Relaxed structures from a DFT study of As on O's site in PbZrO3 (Pbam)

They can include metastable forms and reference structures, such as a clean host or a free molecule. Learned potentials proposed many of the starting structures, and made any amorphous part.

A periodic cell (AsO47Pb16Zr16, charge +5), relaxed in r2SCAN with forces of up to 0.20 eV/Å left:
80
Lattice="-5.9157 0 8.2202 5.9157 0 8.2202 0 11.8259 0" pbc="T T T"
O 0.196 2.696 1.91
O -0.198 9.133 1.909
Zr 1.385 4.442 2.006
Zr -1.385 7.385 2.006
O 0.003 5.917 2.207
Pb 2.025 1.843 3.857
Pb -2.029 9.982 3.866
As 0.001 11.823 3.983
O -1.346 1.464 4.086
O 1.649 4.094 4.102
O -1.645 7.732 4.102
O 1.339 10.364 4.085
Pb -1.794 4.602 4.182
Pb 1.794 7.223 4.181
O 0.001 0.002 5.731
O 2.989 5.863 5.779
O -2.988 5.963 5.778
O 0 5.913 5.93
O -3.087 0.133 6.101
O 3.085 11.696 6.098
Zr 4.429 1.481 6.239
Zr -1.586 1.569 6.208
Zr 1.404 4.414 6.163
Zr -1.402 7.412 6.162
Zr -4.43 10.345 6.241
Zr 1.586 10.258 6.209
O -2.779 3.157 6.265
O 2.778 8.67 6.261
O 0.11 2.859 6.448
O -0.111 8.97 6.448
O 3.039 2.981 6.458
O -3.037 8.847 6.452
Pb 1.292 1.566 8.103
Pb 4.162 4.542 8.085
Pb -4.159 7.28 8.082
Pb -1.292 10.261 8.104
O -1.176 1.046 8.162
O -4.14 4.727 8.204
O 1.781 4.878 8.186
O -1.779 6.948 8.184
O 4.137 7.101 8.203
O 1.179 10.778 8.163
O 4.815 1.035 8.285
Pb -4.566 1.476 8.259
Pb -1.705 4.494 8.259
Pb 1.703 7.33 8.257
Pb 4.561 10.348 8.264
O -4.817 10.789 8.284
O 0.11 2.862 9.948
O 3.059 3.104 9.934
O -3.06 8.719 9.938
O -0.11 8.964 9.948
Zr -1.409 1.441 10.186
Zr 4.276 1.631 10.193
O -2.89 2.939 10.177
O 2.889 8.886 10.183
Zr -4.276 10.194 10.189
Zr 1.409 10.384 10.186
O -3.068 0.056 10.319
Zr 1.401 4.421 10.256
O 0.003 5.914 10.343
Zr -1.4 7.403 10.255
O 3.068 11.766 10.32
O -2.948 5.849 10.603
O 2.951 5.975 10.606
O -0.001 0 10.742
O -1.63 1.692 12.34
O 1.58 4.226 12.29
Pb -1.671 4.632 12.264
Pb 1.671 7.192 12.263
O -1.58 7.598 12.289
O 1.627 10.138 12.341
Pb 1.363 1.275 12.472
Pb -1.36 10.546 12.473
O 0 0.001 13.905
Zr 1.392 4.398 14.347
O 0.001 5.914 14.299
Zr -1.393 7.427 14.347
O 0.174 2.774 14.543
O -0.177 9.055 14.539

A periodic cell (AsO47Pb16Zr16, charge +1), relaxed in r2SCAN with forces of up to 0.24 eV/Å left:
80
Lattice="-5.9157 0 8.2202 5.9157 0 8.2202 0 11.8259 0" pbc="T T T"
O 0.037 2.897 1.914
O -0.283 9.111 1.951
Zr 1.495 4.457 2.082
Zr -1.408 7.335 2.053
As 1.111 1.309 2.222
O 0.099 5.966 2.199
O -1.634 1.737 4.066
O 1.707 4.051 4.14
O -1.642 7.775 4.106
O 1.28 10.16 4.08
Pb -1.786 4.325 4.192
Pb 1.753 7.284 4.17
Pb -1.171 10.143 4.184
Pb 1.574 1.565 4.823
O -2.94 5.904 5.797
O 2.979 5.905 5.775
O 0.025 0.05 5.98
O 0.075 5.982 5.955
Zr -1.544 1.404 6.077
O -2.927 11.709 6.131
Zr 4.372 1.438 6.227
Zr 1.437 4.481 6.205
Zr -1.429 7.334 6.174
Zr 1.523 10.293 6.168
O 3.125 11.581 6.209
O 0.063 2.927 6.272
O -2.811 3.086 6.337
O -0.272 9.05 6.259
O -3.176 8.673 6.363
O 2.712 8.659 6.384
O 3.134 3.112 6.524
Pb -4.511 1.304 7.677
Pb -1.677 4.257 8.146
Pb -4.197 7.284 8.108
Pb 4.593 10.344 8.126
O 4.713 1.138 8.238
O -1.37 1.329 8.236
Pb 4.202 4.371 8.193
O -4.131 4.735 8.227
O 1.742 4.845 8.228
O -1.753 7.053 8.217
O 4.143 7.097 8.22
Pb 1.744 7.425 8.246
Pb -1.274 10.298 8.21
O 1.134 10.535 8.212
O -4.747 10.618 8.221
Pb 1.043 1.376 8.444
O 3.049 3.076 9.936
O -3.191 8.609 9.992
O -2.577 3.333 10.095
O 2.737 8.694 10.073
O -0.298 9.06 10.124
Zr 4.21 1.507 10.248
O 0.141 2.845 10.151
Zr -4.353 10.143 10.217
Zr -1.741 1.429 10.289
Zr 1.409 4.459 10.273
Zr -1.436 7.335 10.279
Zr 1.508 10.291 10.265
O 2.956 11.757 10.273
O 0.035 0.127 10.424
O -2.766 11.46 10.416
O 0.014 5.936 10.473
O 2.987 5.908 10.643
O -2.969 5.94 10.746
Pb 1.057 1.489 12.194
Pb -1.249 10.271 12.244
O -1.48 1.706 12.332
O 1.666 4.106 12.32
Pb -1.737 4.384 12.273
Pb 1.805 7.303 12.294
O -1.646 7.809 12.328
O 1.289 10.075 12.307
O 0.081 0.098 14.136
O 0.07 5.993 14.27
Zr 1.494 10.262 14.344
Zr 1.402 4.424 14.374
Zr -1.43 7.372 14.364
O 0.032 2.937 14.511
O -0.246 9.043 14.586

A periodic cell (AsO47Pb16Zr16, charge -1), relaxed in r2SCAN with forces of up to 0.31 eV/Å left:
80
Lattice="-5.9157 0 8.2202 5.9157 0 8.2202 0 11.8259 0" pbc="T T T"
O -0.025 3.036 1.683
O 0.027 8.789 1.69
Zr 1.392 4.438 2.078
Zr -1.392 7.388 2.081
O -0.003 5.911 2.19
As 0.006 11.824 2.462
O -1.732 2.014 4.112
O 1.606 4.122 4.095
Pb -1.793 4.48 4.107
Pb 1.801 7.341 4.129
O -1.605 7.697 4.098
O 1.716 9.817 4.115
Pb 1.449 1.48 4.404
Pb -1.438 10.332 4.406
O 0.003 0.001 5.737
O -2.974 5.939 5.819
O 2.986 5.871 5.816
O 2.892 0.041 5.973
O 0.009 5.918 5.963
O -2.882 11.772 5.97
Zr -1.567 1.529 6.117
Zr 1.567 10.292 6.122
Zr 4.398 1.472 6.203
Zr 1.402 4.454 6.175
Zr -1.403 7.363 6.179
Zr -4.394 10.352 6.204
O 0.163 2.794 6.265
O 3.094 3.095 6.302
O -3.099 8.72 6.296
O -0.173 9.036 6.275
O -2.799 3.112 6.493
O 2.784 8.69 6.473
Pb 4.252 4.425 8.108
Pb -4.252 7.406 8.121
O -1.152 1.097 8.188
Pb 1.207 1.435 8.188
O 4.439 1.379 8.217
O -4.164 4.817 8.215
O 1.671 4.795 8.199
O -1.673 7.027 8.2
O 4.167 7.012 8.216
O -4.44 10.439 8.218
Pb -1.203 10.378 8.197
O 1.156 10.73 8.188
Pb -1.837 4.409 8.334
Pb 1.834 7.408 8.34
Pb -4.766 1.498 8.527
Pb 4.765 10.329 8.532
O -3.004 2.825 9.932
O 3.011 9.005 9.934
O 3.172 3.468 10.024
O -3.156 8.377 10.022
O 0.167 2.802 10.09
O -0.148 9.006 10.075
O 2.659 0.292 10.312
Zr -1.519 1.432 10.269
Zr 4.091 1.722 10.267
Zr 1.382 4.485 10.268
Zr -1.38 7.338 10.27
Zr -4.101 10.106 10.275
Zr 1.519 10.389 10.273
O -2.671 11.541 10.318
O -0.006 5.904 10.52
O -2.812 5.697 10.555
O 2.802 6.138 10.551
O -0.005 11.817 10.671
Pb 1.132 1.471 12.341
O -1.425 1.757 12.303
O 1.685 4.12 12.322
O -1.677 7.701 12.323
O 1.425 10.058 12.304
Pb -1.783 4.464 12.432
Pb 1.781 7.363 12.443
Pb -1.129 10.369 12.356
O 0.001 11.822 14.096
O 0.004 5.912 14.231
Zr 1.42 4.406 14.388
Zr -1.415 7.418 14.388
O 0.096 2.883 14.515
O -0.096 8.941 14.516

A periodic cell (AsO47Pb16Zr16, charge +6, atomic moments summing to 0.9 μB), relaxed in r2SCAN with forces of up to 0.15 eV/Å left:
80
Lattice="-5.9157 0 8.2202 5.9157 0 8.2202 0 11.8259 0" pbc="T T T"
O 0.091 2.88 1.764
Zr 1.399 4.469 1.972
O 0.231 6.181 2.089
O 0.127 11.824 2.376
Pb 1.896 1.846 3.861
Pb 1.526 7.269 3.95
O -1.176 7.654 4.032
O -1.249 1.306 4.073
O 1.618 4.161 4.077
Pb -2.271 9.697 4.135
O 1.163 10.252 4.05
As -0.319 11.496 4.083
Pb -1.888 4.372 4.175
O 0.195 0.088 5.744
O -2.814 5.789 5.761
O 3.178 5.68 5.919
O -2.936 11.736 6.032
Zr 1.417 4.373 6.149
Zr -1.417 7.312 6.136
O 0.205 6.05 6.186
O 2.711 8.568 6.242
O -3.111 8.725 6.164
Zr 1.582 10.216 6.177
O 3.215 11.522 6.211
Zr -1.559 1.484 6.251
O -2.896 2.976 6.321
Zr -4.477 10.337 6.295
O 2.938 2.838 6.434
O 0.007 2.934 6.448
O -0.156 8.976 6.441
Pb 4.156 4.408 7.991
Pb 1.498 7.24 8.031
Pb 1.325 1.531 8.084
Pb -4.253 7.258 8.146
Pb -1.264 10.236 8.089
Pb 4.446 10.42 8.108
O 1.203 10.68 8.148
O -1.156 0.989 8.162
O 4.749 0.992 8.223
Pb -4.683 1.616 8.238
Pb -1.695 4.441 8.235
O -4.134 4.797 8.176
O 1.783 4.799 8.196
O -1.812 7.082 8.183
O 4.244 7.104 8.214
O -4.811 10.446 8.323
O 0.027 2.946 9.847
O 2.993 2.962 10.026
O -0.202 9.029 9.989
O -2.961 2.892 10.069
Zr -1.364 1.473 10.21
Zr 4.329 1.516 10.151
Zr 1.397 4.371 10.22
Zr 4.299 7.157 10.234
Zr -1.462 7.394 10.244
Zr 1.45 10.346 10.158
Zr -4.127 10.419 10.225
O 0.092 5.993 10.35
O -3.293 8.588 10.26
O 3 8.838 10.253
O -2.769 11.753 10.321
O 2.975 11.775 10.385
O -2.855 5.788 10.578
O 3.048 5.751 10.645
O 0.129 0.083 10.657
Pb 1.506 1.147 12.321
O -1.614 1.738 12.307
O 1.576 4.168 12.301
Pb -1.691 4.606 12.254
O -1.319 7.552 12.305
O 1.348 10.081 12.319
Pb 1.264 7.126 12.352
Pb -1.122 10.296 12.4
O 0.118 0.071 13.992
O 0.198 6.059 14.248
Zr -1.472 1.429 14.339
Zr 1.402 4.374 14.35
Zr -1.469 7.379 14.38
O -0.308 9.13 14.5
O 0.021 2.914 14.72

A periodic cell (AsO47Pb16Zr16, charge +4, atomic moments summing to 0.7 μB), relaxed in r2SCAN with forces of up to 0.12 eV/Å left:
80
Lattice="-5.9157 0 8.2202 5.9157 0 8.2202 0 11.8259 0" pbc="T T T"
O -0.039 8.922 1.928
O 0.337 2.605 1.952
Zr 1.44 4.404 2.055
Zr -1.443 7.222 2.111
As -1.218 10.301 2.066
O -0.086 5.78 2.165
O 1.3 10.346 4.005
O -1.235 1.596 4.055
O 1.643 4.078 4.109
Pb 1.836 7.333 4.112
O -1.669 7.683 4.136
Pb 1.208 1.633 4.16
Pb -1.778 4.442 4.317
Pb -1.515 10.281 4.817
O -3.036 5.976 5.848
O 2.814 6.064 5.9
O -0.097 5.794 5.996
Zr 1.522 10.402 6.047
O -3.024 0.072 6.102
O 2.93 0.094 6.13
Zr 4.407 1.594 6.147
O -0.12 11.733 6.069
Zr -1.532 1.508 6.17
O -2.694 3.189 6.234
Zr 1.443 4.436 6.156
Zr -1.405 7.323 6.19
O 0.242 2.76 6.255
O -0.107 8.936 6.343
O 2.868 8.859 6.306
Zr -4.41 10.37 6.27
O 3.159 3.161 6.404
O -3.071 8.796 6.414
Pb 4.44 10.526 7.556
Pb 1.773 7.373 8.038
Pb 4.207 4.511 8.119
O 4.772 1.224 8.246
O -1.199 1.321 8.222
Pb -4.629 1.453 8.197
Pb 1.243 1.488 8.159
Pb -1.667 4.406 8.249
O -4.111 4.692 8.229
O 1.756 4.801 8.213
O -1.75 6.98 8.231
O 4.12 7.105 8.245
Pb -4.107 7.321 8.224
O 1.284 10.645 8.214
Pb -1.056 10.371 8.257
O -4.75 10.749 8.31
O -2.9 8.824 10.004
O 0.311 2.742 10.146
O 3.224 3.266 10.074
O 0.085 8.833 10.063
Zr 4.304 1.668 10.232
O -2.639 3.239 10.164
O 3.272 9.217 10.159
Zr -4.122 10.301 10.242
O -3.091 0.194 10.324
Zr -1.519 1.511 10.265
Zr 1.429 4.481 10.267
Zr -1.328 7.367 10.278
Zr 1.491 10.464 10.297
O 2.873 0.18 10.355
O -0.196 5.688 10.409
O -0.127 11.719 10.512
O -3.08 6.005 10.621
O 2.749 6.164 10.566
Pb -1.728 4.459 12.162
Pb 1.185 1.656 12.299
O -1.286 1.815 12.33
O 1.629 4.129 12.327
O -1.594 7.654 12.318
Pb -1.076 10.335 12.325
O 1.36 10.109 12.365
Pb 1.766 7.423 12.464
O -0.146 11.706 14.149
O -0.059 5.85 14.345
Zr 1.411 4.439 14.401
Zr -1.398 7.376 14.37
O 0.25 2.763 14.533
O -0.093 8.931 14.557

A periodic cell (AsO47Pb16Zr16, atomic moments summing to 0.7 μB), relaxed in r2SCAN:
80
Lattice="-5.9157 0 8.2202 5.9157 0 8.2202 0 11.8259 0" pbc="T T T"
O 0.219 2.7 1.877
O 0.438 8.366 1.919
Zr 1.376 4.436 2.054
Zr -1.351 7.436 2.069
O -0.272 5.635 2.208
As -0.565 11.225 2.468
Pb 1.08 1.358 3.927
Pb -1.737 4.538 4.013
O -1.493 1.946 4.086
O 1.616 4.162 4.081
Pb 1.686 7.346 4.126
O -1.644 7.738 4.108
O 1.878 9.915 4.105
Pb -1.562 10.202 4.749
O 2.98 5.906 5.848
O -2.998 5.955 5.815
O 0.001 11.8 5.8
O -0.008 5.891 5.9
O -2.923 0.001 6.084
Zr -1.531 1.546 6.136
Zr 4.366 1.537 6.139
Zr 1.569 10.36 6.106
O 3.003 11.82 6.088
Zr 1.401 4.426 6.152
Zr -1.4 7.305 6.224
O -0.105 8.961 6.246
O 0.101 2.878 6.347
O 3.106 3.112 6.311
Zr -4.415 10.379 6.257
O -3.024 8.813 6.351
O -2.862 3.05 6.482
O 2.866 8.784 6.536
Pb 4.568 10.468 7.992
Pb 4.183 4.574 8.099
O -1.181 1.212 8.216
O 4.622 1.255 8.234
Pb -4.728 1.518 8.177
Pb 1.23 1.474 8.195
Pb -1.757 4.351 8.236
O -4.195 4.759 8.227
O 1.706 4.758 8.207
O -1.633 6.935 8.211
O 4.236 7.049 8.237
O 1.289 10.667 8.201
Pb -4.158 7.385 8.277
Pb 1.817 7.572 8.326
O -4.681 10.598 8.278
Pb -1.113 10.392 8.407
O -2.749 8.846 9.753
O 0.091 8.83 10.048
O 3.017 8.944 9.95
O 0.288 2.71 10.135
O -2.753 3.134 10.074
O 3.221 3.429 10.081
Zr 4.181 1.7 10.222
O 2.49 0.492 10.287
Zr -1.549 1.469 10.262
Zr 1.394 4.508 10.254
Zr -1.356 7.374 10.289
Zr -4.143 10.165 10.284
Zr 1.593 10.43 10.3
O -3.079 0.102 10.36
O -0.181 5.737 10.501
O -3.122 6.055 10.549
O -0.233 11.584 10.457
O 2.783 6.102 10.629
Pb 1.202 1.619 12.254
O -1.294 1.735 12.31
O 1.606 4.058 12.326
Pb -1.847 4.469 12.32
O -1.665 7.756 12.31
O 1.472 10.175 12.334
Pb 1.812 7.412 12.403
Pb -1.171 10.376 12.412
O -0.035 5.884 14.227
O -0.054 11.781 14.226
Zr 1.417 4.451 14.368
Zr -1.433 7.396 14.357
O -0.093 8.947 14.511
O 0.149 2.843 14.617
